Relaxed structures from a DFT study of interstitial Cr in BeO (P63mc)

They can include metastable forms and reference structures, such as a clean host or a free molecule. Learned potentials proposed many of the starting structures, and made any amorphous part.

A periodic cell (Be52CrO52, net moment 4 μB), relaxed in HSE06 with forces of up to 0.42 eV/Å left:
105
Lattice="6.7271 6.991 0 -2.6908 9.3213 0 4.0363 2.3303 8.741" pbc="T T T"
Be 1.341 3.836 0
Be 3.862 8.507 0.024
Be 2.719 10.877 0.017
Be 5.325 11.048 0.026
Be 1.335 13.18 0.005
Be 4.012 13.239 0.009
Cr 0.512 0.729 0.88
O 6.02 8.96 1.516
O 1.328 3.842 1.646
O 0.029 6.174 1.643
O 2.671 6.175 1.646
O 5.343 6.239 1.637
O -1.254 8.379 1.617
O 1.318 8.517 1.646
O 4.024 3.88 1.654
O 3.821 8.525 1.652
O 0.151 10.855 1.692
O 2.716 10.894 1.655
O 5.3 11.065 1.65
O 3.999 13.258 1.654
Be 2.697 3.077 2.195
Be 1.347 5.392 2.18
Be 4.022 5.422 2.182
Be 0.043 7.696 2.191
Be 2.606 7.72 2.202
Be 5.197 7.818 2.221
Be 1.433 10.071 2.197
Be 4.032 10.118 2.171
Be 6.638 10.2 2.197
Be 2.687 12.443 2.191
Be 5.353 12.517 2.203
Be 4.042 14.786 2.197
Be -1.022 10.054 2.475
O 1.35 5.409 3.828
O 4.045 5.425 3.837
O 0.018 7.74 3.849
O 2.678 7.74 3.845
O 5.371 7.761 3.835
O 1.383 10.073 3.848
O 4.056 10.085 3.818
O 6.729 10.095 3.827
O 2.701 12.423 3.842
O 5.39 12.443 3.844
O 4.054 14.771 3.838
O 2.711 3.09 3.857
O 8.181 7.726 3.999
Be 6.752 8.524 4.328
Be 1.35 3.865 4.361
Be 4.053 3.876 4.386
Be 2.688 6.194 4.362
Be 5.393 6.21 4.361
Be 1.354 8.523 4.384
Be 4.031 8.531 4.364
Be 0.074 10.877 4.446
Be 2.718 10.857 4.36
Be 5.386 10.875 4.358
Be 4.049 13.208 4.368
Be 6.743 13.186 4.377
Be 5.408 15.487 4.43
O 2.682 6.209 5.999
O 5.399 6.195 6.006
O 1.343 8.533 6.021
O 4.047 8.511 5.998
O 6.734 8.526 6.003
O 2.714 10.828 5.986
O 5.393 10.863 5.998
O 8.064 10.87 5.999
O 4.071 13.198 5.995
O 6.748 13.193 6.026
O 4.055 3.871 6.053
O 9.448 8.543 6.059
O 5.392 15.5 6.059
Be 2.676 3.104 6.532
Be 4.041 5.455 6.514
Be 5.399 7.741 6.54
Be 8.077 7.748 6.548
Be 2.69 7.768 6.534
Be 1.365 10.085 6.549
Be 4.071 10.057 6.512
Be 6.723 10.072 6.529
Be 2.755 12.38 6.54
Be 5.407 12.41 6.55
Be 8.081 12.416 6.541
Be 4.041 14.725 6.564
Be 6.74 14.741 6.573
O 3.961 5.601 8.135
O 9.236 10.102 8.147
O 3.026 12.196 8.077
O 6.723 5.382 8.214
O 5.402 7.711 8.194
O 8.064 7.737 8.2
O 2.666 7.839 8.184
O 4.128 9.975 8.151
O 6.675 10.048 8.179
O 5.487 12.395 8.202
O 8.109 12.419 8.223
O 6.735 14.752 8.22
O 8.078 17.094 8.189
Be 2.83 10.686 8.626
Be 4.079 8.487 8.733
Be 6.713 8.499 8.733
Be 9.38 8.541 8.72
Be 5.382 10.84 8.73
Be 10.01 11.35 8.703
Be 4.133 13.142 8.726

A periodic cell (Be52CrO52, charge +2, net moment 2 μB), relaxed in DD-RSH-CAM with forces of up to 0.14 eV/Å left:
105
Lattice="6.7271 6.991 0 -2.6908 9.3213 0 4.0363 2.3303 8.741" pbc="T T T"
Be 1.347 3.895 0.002
Be 2.673 6.225 0.005
Be 2.704 10.858 0
Be -1.235 10.176 1.252
Be 4.021 14.637 1.281
O -1.296 8.524 1.505
O 1.347 3.879 1.65
O 4.043 3.897 1.649
O -0.001 6.216 1.647
O 5.38 6.228 1.578
O 1.327 8.548 1.646
O 6.732 8.535 1.582
O 3.963 8.591 1.614
O 0.063 10.911 1.559
O 4.041 13.142 1.566
O 2.696 6.221 1.657
O 2.685 10.883 1.652
O 5.39 10.864 1.652
Be 5.185 7.849 2.099
Be 2.692 3.12 2.184
Be 1.348 5.437 2.184
Be 4.009 5.415 2.2
Be 0.031 7.746 2.199
Be 2.646 7.77 2.188
Be 1.353 10.097 2.188
Be 4.018 10.14 2.192
Be 6.743 10.128 2.201
Be 2.681 12.429 2.187
Be 5.397 12.423 2.186
Cr 6.842 6.929 2.819
O 2.691 3.098 3.831
O 1.344 5.44 3.823
O 4.034 5.435 3.843
O -0.003 7.775 3.844
O 2.682 7.774 3.83
O 5.37 7.77 3.84
O 1.34 10.105 3.838
O 4.027 10.105 3.836
O 6.73 10.1 3.837
O 2.696 12.438 3.838
O 5.375 12.439 3.824
O 8.06 7.762 4.074
O 4.035 14.785 4.063
Be 1.35 3.895 4.361
Be 4.031 3.875 4.359
Be 2.676 6.216 4.363
Be 1.343 8.55 4.366
Be 4.007 8.563 4.372
Be -0.008 10.871 4.38
Be 2.685 10.885 4.355
Be 5.376 10.889 4.36
Be 4.043 13.219 4.378
Be 6.727 13.202 4.361
Be 5.322 6.147 4.502
Be 6.765 8.63 4.5
Be 5.448 15.509 4.539
O 4.044 3.888 6.031
O 2.685 6.214 6.007
O 4.032 8.547 6.005
O 1.347 8.551 6.033
O 5.384 10.88 6.003
O 8.07 10.878 6.009
O 6.729 13.204 6.006
O 5.352 6.23 6.082
O 6.704 8.567 6.083
O 9.439 8.556 6.063
O 2.681 10.882 6.053
O 4.032 13.19 6.056
O 5.41 15.525 6.12
Be 2.679 3.122 6.519
Be 2.702 7.758 6.526
Be 1.337 10.089 6.498
Be 4.061 10.09 6.513
Be 2.696 12.443 6.49
Be 5.398 12.421 6.53
Be 8.07 12.434 6.532
Be 4.015 5.451 6.561
Be 5.364 7.783 6.586
Be 8.069 7.774 6.561
Be 6.72 10.118 6.566
Be 6.735 14.734 6.57
Be 4.036 14.767 6.556
O 4.028 5.443 8.201
O 6.74 5.47 8.195
O 2.713 7.742 8.177
O 5.378 7.77 8.224
O 8.058 7.783 8.207
O 4.067 10.078 8.159
O 6.717 10.109 8.207
O 9.388 10.123 8.177
O 5.414 12.421 8.181
O 8.076 12.44 8.195
O 6.723 14.728 8.201
O 2.706 12.447 8.309
O 8.067 17.064 8.311
Be 3.945 3.939 8.648
Be 9.326 8.602 8.638
Be 2.769 10.826 8.566
Be 4.191 13.296 8.649
Be 4.048 8.527 8.738
Be 5.392 10.874 8.731
Be 8.023 10.911 8.696
Be 9.422 13.197 8.74
Be 8.081 15.368 8.659
Be 5.389 15.555 8.735

A periodic cell (Be52CrO52, charge +2, net moment 4 μB), relaxed in DD-RSH-CAM with forces of up to 0.14 eV/Å left:
105
Lattice="6.7271 6.991 0 -2.6908 9.3213 0 4.0363 2.3303 8.741" pbc="T T T"
Be 1.346 3.893 0.006
Be 2.674 6.225 0.008
Be 2.704 10.853 0.006
Be 5.384 10.864 0
Be -1.226 10.143 1.205
Be 4.043 14.638 1.221
O -1.263 8.485 1.386
O 0.004 6.209 1.639
O 5.402 6.237 1.589
O 1.327 8.546 1.637
O 6.736 8.507 1.597
O 3.965 8.589 1.619
O 0.056 10.9 1.552
O 4.044 13.145 1.557
O 1.348 3.873 1.652
O 4.045 3.9 1.65
O 2.699 6.222 1.658
O 2.682 10.883 1.654
O 5.391 10.858 1.654
Be 5.184 7.863 2.131
Be 2.692 3.112 2.183
Be 1.349 5.433 2.183
Be 4.021 5.422 2.199
Be 0.028 7.742 2.166
Be 2.642 7.771 2.186
Be 1.347 10.095 2.185
Be 4.013 10.14 2.193
Be 6.745 10.117 2.203
Be 2.683 12.433 2.183
Be 5.396 12.423 2.181
Cr 6.953 6.888 2.857
O 2.691 3.102 3.831
O 1.34 5.439 3.823
O 4.035 5.442 3.841
O -0.021 7.784 3.835
O 2.663 7.779 3.827
O 5.311 7.802 3.832
O 1.332 10.111 3.839
O 4.017 10.116 3.836
O 6.726 10.098 3.838
O 2.695 12.447 3.836
O 5.373 12.442 3.82
O 8.065 7.767 4.143
O 4.05 14.791 4.112
Be 1.348 3.895 4.363
Be 4.032 3.885 4.359
Be 2.671 6.221 4.359
Be 1.334 8.553 4.36
Be 3.987 8.569 4.374
Be -0.001 10.886 4.4
Be 2.68 10.891 4.353
Be 5.373 10.892 4.356
Be 4.042 13.215 4.388
Be 6.724 13.203 4.356
Be 5.31 6.186 4.497
Be 6.728 8.635 4.512
Be 5.47 15.496 4.615
O 4.041 3.895 6.03
O 2.682 6.215 6.004
O 1.338 8.547 6.03
O 4.024 8.547 6.005
O 5.386 10.883 5.994
O 8.068 10.88 6.01
O 6.728 13.208 6.003
O 5.348 6.235 6.085
O 6.692 8.571 6.094
O 9.438 8.562 6.078
O 2.678 10.884 6.054
O 4.032 13.193 6.063
O 5.413 15.525 6.161
Be 2.679 3.129 6.522
Be 2.698 7.759 6.523
Be 1.332 10.086 6.499
Be 4.067 10.087 6.499
Be 2.691 12.447 6.49
Be 5.397 12.42 6.528
Be 8.069 12.435 6.531
Be 4.012 5.455 6.561
Be 5.357 7.784 6.593
Be 8.064 7.784 6.574
Be 6.718 10.123 6.569
Be 6.739 14.728 6.588
Be 4.027 14.769 6.568
O 4.087 10.065 8.127
O 4.027 5.441 8.207
O 6.737 5.47 8.203
O 2.713 7.739 8.175
O 5.38 7.765 8.229
O 8.059 7.788 8.218
O 6.724 10.11 8.208
O 9.388 10.128 8.18
O 5.417 12.417 8.177
O 8.075 12.439 8.194
O 6.72 14.72 8.209
O 2.706 12.452 8.287
O 8.056 17.055 8.287
Be 2.786 10.81 8.512
Be 9.321 8.612 8.647
Be 4.198 13.297 8.643
Be 3.942 3.938 8.65
Be 4.053 8.522 8.729
Be 5.396 10.869 8.723
Be 8.025 10.912 8.705
Be 8.079 15.353 8.655
Be 5.387 15.556 8.74

A periodic cell (Be52CrO52, charge +2, net moment 4 μB), relaxed in DD-RSH-CAM with forces of up to 0.13 eV/Å left:
105
Lattice="6.7271 6.991 0 -2.6908 9.3213 0 4.0363 2.3303 8.741" pbc="T T T"
Be 1.352 3.877 -0.001
Be 0.024 6.171 -0.001
Be 1.395 8.544 0.006
Be 0.013 10.89 0.021
Be 2.687 10.879 0.002
Be 1.341 13.197 0.001
Be 4.018 13.185 0.018
Cr 6.507 7.099 0.666
O 1.345 3.861 1.646
O 0.012 6.197 1.635
O 2.71 6.205 1.638
O 1.368 8.535 1.648
O 4.059 8.534 1.647
O 5.388 10.863 1.634
O 4.037 3.889 1.653
O -1.282 8.51 1.654
O -0.001 10.869 1.671
O 2.693 10.875 1.651
O 4.035 13.206 1.657
O 5.392 6.223 1.942
O 6.719 8.51 1.926
Be 2.693 3.111 2.179
Be 1.355 5.427 2.161
Be 4.035 5.438 2.211
Be 0.047 7.732 2.192
Be 2.704 7.757 2.174
Be 1.363 10.086 2.179
Be 4.045 10.098 2.174
Be 6.722 10.091 2.199
Be 2.689 12.422 2.179
Be 5.397 12.411 2.175
Be -1.281 10.127 2.321
Be 4.03 14.671 2.322
Be 5.292 7.815 2.428
O 1.343 5.444 3.804
O 0.018 7.753 3.83
O 2.693 7.765 3.824
O 1.35 10.091 3.845
O 4.039 10.093 3.827
O 6.721 10.12 3.847
O 2.694 12.428 3.845
O 5.389 12.421 3.823
O 2.701 3.095 3.878
O 4.019 5.419 3.887
O 8.106 7.749 3.921
O 4.07 14.728 3.901
O 5.345 7.787 3.974
Be 1.313 3.914 4.323
Be 4.052 3.89 4.314
Be 2.67 6.219 4.346
Be 1.352 8.522 4.348
Be 0.021 10.854 4.348
Be 2.709 10.863 4.324
Be 5.39 6.207 4.378
Be 4.002 8.555 4.412
Be 6.715 8.573 4.375
Be 5.381 10.88 4.359
Be 4.064 13.18 4.378
Be 6.729 13.197 4.356
Be 5.411 15.495 4.389
O 8.026 10.919 5.947
O 5.404 6.232 6.015
O 2.666 6.25 5.994
O 1.341 8.533 6.009
O 4.019 8.545 6.042
O 6.704 8.563 6.011
O 2.72 10.85 5.99
O 5.386 10.879 6.014
O 4.052 13.18 6.021
O 6.722 13.209 6.018
O 5.369 15.49 6.016
O 4.056 3.906 6.104
O 9.41 8.521 6.105
Be 2.594 3.175 6.331
Be 4.032 5.619 6.46
Be 7.912 7.666 6.463
Be 1.445 10.035 6.461
Be 4.088 10.076 6.525
Be 6.713 10.115 6.54
Be 2.79 12.361 6.463
Be 8.052 12.459 6.54
Be 2.676 7.781 6.566
Be 5.371 7.783 6.557
Be 5.401 12.422 6.562
Be 4.03 14.726 6.558
Be 6.721 14.741 6.559
Be 4.029 4.005 7.776
Be 9.305 8.496 7.768
O 9.334 10.154 7.942
O 4.026 5.497 8.107
O 8.022 7.737 8.105
O 2.668 12.402 8.148
O 8.072 17.126 8.149
O 6.719 5.417 8.207
O 2.676 7.784 8.213
O 5.394 7.754 8.204
O 4.114 10.059 8.174
O 6.745 10.101 8.194
O 5.373 12.425 8.217
O 8.065 12.435 8.195
O 6.723 14.769 8.211
Be 6.726 8.548 8.737
Be 2.892 10.769 8.695
Be 8.044 10.902 8.723
Be 9.402 13.212 8.737
